Computed values

When TaMoS₂Se₂ (space group P6̄m2) is calculated with r2SCAN+rVV10 (remark: doubtful: the average over energy may be far from the value at the Fermi level itself, and can even change the other way), the density of states within about 0.2 eV of the Fermi level is 0.413 states/eV per atom.
We ran WC on A15 Ti₃Hg (remark: doubtful: the average over energy may be far from the value at the Fermi level itself, and can even change the other way) and found that its density of states within about 0.2 eV of the Fermi level is 0.895 states/eV per atom.
When α-hafnium is calculated with LDA (VWN), the density of states within about 0.2 eV of the Fermi level is 0.829 states/eV per atom, the mean Fermi velocity is 3.817 10⁵ m/s, the Drude plasma energy (mean over directions) is 4.233 eV, the Drude plasma energy (in the basal plane) is 4.154 eV, the Drude plasma energy (along c) is 4.387 eV and the resistivity times mean free path, ρλ (mean over directions) is 13.64 10⁻¹⁶ Ω m².
When ordered Ta₀.₅Nb₀.₅As₀.₂₅P₀.₇₅ (space group Pmm2) (-2.4% axial strain in the [100] direction) is calculated with r2SCAN+rVV10 (remark: doubtful: the k-mesh, or the interpolation on it, may be too coarse), the density of states within about 0.2 eV of the Fermi level is 0.108 states/eV per atom.
We ran DFT (PBE) on Ba₂MnCrO₆ (space group P4/mmm) (remark: not the ground state) and found that its density of states within about 0.2 eV of the Fermi level is 0.460 states/eV per atom, its spin polarisation near the Fermi level is 99.83 % and its largest spin moment on one atom is 2.949 μB.
When Au3CdPb (space group P3m1) (-1.5% uniaxial strain along [11-20]) is calculated with DFT (PBEsol), the density of states within about 0.2 eV of the Fermi level is 0.291 states/eV per atom, the energy relative to the unstrained cell is 0.136 meV/atom and the uniaxial stress, positive in tension is -0.093 GPa.
We ran DFT (PBEsol) on manganese (Mn) (space group Fm3̄m) and found that its density of states within about 0.2 eV of the Fermi level is 1.423 states/eV per atom, its mean Fermi velocity is 4.159 10⁵ m/s, its shear modulus (Hill average) is 145.0 GPa, its Young's modulus (Hill average) is 376.5 GPa, its elastic constant C11 is 436.7 GPa and its elastic constant C12 is 248.6 GPa. Experimentally, Mn (I-43m) has a Young's modulus of 191 GPa (293 K, annealed). Experimentally, Mn (complex cubic, I-43m) has a shear modulus of 82.6 GPa (polycrystal).
We ran r2SCAN meta-GGA on Pd₅CaSe (space group P4/mmm) and found that its density of states within about 0.2 eV of the Fermi level is 0.355 states/eV per atom.
When a two-dimensional (2D) nanosheet of NbMoS₄ is calculated with DFT-LDA, the density of states within about 0.2 eV of the Fermi level is 0.451 states/eV per atom.
We ran DFT (PBEsol) on BiNbTe₂ (space group P3̄m1) and found that its density of states within about 0.2 eV of the Fermi level is 0.928 states/eV per atom and its mean Fermi velocity is 3.481 10⁵ m/s.
We ran r2SCAN meta-GGA on C15 CaPd₂ (space group Fd3̄m) and found that its density of states within about 0.2 eV of the Fermi level is 0.495 states/eV per atom and its melting point is 1522 K. In the lab, it shows a melting point of 1573 K.
When ordered Hf₀.₅Ti₀.₅IrSi₂ (space group Pm) (biaxially strained by -1% in the (001) plane) is calculated with DFT (PBEsol), the density of states within about 0.2 eV of the Fermi level is 0.550 states/eV per atom, the energy relative to the unstrained cell is 2.476 meV/atom and the mean in-plane stress, positive in tension is -2.716 GPa.